First-principles data

Q: What does GGA-PBEsol give for LiIrAu [Imma] (-1.2% uniaxial strain along [100])?
A: The maximum distance from Ir to its first-shell neighbors is 2.671 angstrom and the ⟨ε_⊥⟩ is 0.370 %.

Task: estimate the PW91 result for rhombohedral In₂NAs [#160] (remark: doubtful).
Answer: mean Fermi speed 3.608 10⁵ m/s

Q: What does GGA-PBE give for 8H-ZnS [P63mc] (-2% biaxial strain in the (0001) plane)?
A: The relative change in the (0001) interplanar spacing is 1.228 %.

Q: What does DFT-LDA give for cubic HgSe₂ [#205]?
A: The electronic DOS in a window of about ±0.4 eV centered on the Fermi energy is 0.230 states/eV per atom, the Hill shear modulus is 5.89 GPa, the polycrystalline Young's modulus (Hill) is 17.11 GPa, the stiffness matrix element C11 is 60.59 GPa, the stiffness matrix element C12 is 59.28 GPa and the stiffness matrix element C44 is 16.63 GPa.

Task: estimate the GLLB-SC result for Cd4S3Se [P3m1] (-1% biaxial strain in the (0001) plane).
Answer: CBM effective mass 0.15 m₀

Q: What does PBE0@PBE give for zinc-blende BeS [#216] (uniaxial strain ε = -1% along [001])?
A: The computed smallest valence-to-conduction band gap at the same k-point is 7.514 eV.

Q: What does PET-OMat-S (machine-learned potential) give for trigonal Ga₂InAs₂Sb [#156]?
A: The volume per atom is 27.9 Å^3/atom.

Q: What does r²SCAN+rVV10 give for trigonal ZrTe₂ [#164]?
A: The ΔE_f is -1.06 eV atom⁻¹.
Experimentally, it has a formation enthalpy of -294.1 kJ/mol (powder, 298.15 K, fluorine combustion calorimetry).

Q: What does MACE-MPA-0 (machine-learned potential) give for cubic HfCu₃RbSe₄ [#215]?
A: The volume per atom is 28.1 Å^3/atom.

Task: estimate the GGA-PBE result for B2 PtSc [#221].
Answer: calculated density 11.08 g/cm³, average nearest-neighbour interatomic distance 2.859 angstrom, lattice constant a 3.301 angstrom and average nearest-neighbor distance at the 8-coordinate Sc site 2.859 angstrom
As measured, it has a = 3.268 Å (CsCl type).

Task: estimate the DFT-LDA result for rhombohedral NiCo₃Si₄ [#146] (with the lattice vectors of Co₃PdSi₄).
Answer: electronic DOS in a window of about ±0.2 eV centered on the Fermi energy 0.404 states/eV per atom

Task: estimate the r²SCAN result for trirutile CoSb₂O₆.
Answer: total magnetic moment per atom 0.34 μB per atom

Task: estimate the SevenNet-0 (machine-learned potential) result for a sheet of TiSSe (on the lattice of ZrSSe).
Answer: lowest q = 0 optical phonon frequency ν_opt (minus sign if imaginary) 69.36 1/cm

Task: estimate the PET-OMAD-S (machine-learned potential) result for tetragonal ZnSn₄Se₅ [#139] (at 2 GPa).
Answer: volume per atom 24.0 Å^3/atom

Q: What does DFT-LDA give for YFeO3 [P63/mmc] (no spin) (remark: doubtful: it includes the strain energy of another functional's geometry)?
A: The energy relative to the ferromagnetically initialized state is 656.5 meV per Fe atom.

Task: estimate the HSE06@PBE result for monoclinic AlGaO₃ [#4] (under uniaxial strain of +1.5% in the [100] direction, other dimensions fixed).
Answer: computed smallest valence-to-conduction band gap at the same k-point 5.095 eV
When AlGaO3 (alloy, R-3c) is measured, the band gap is 6.45 eV (film, XPS energy-loss onset).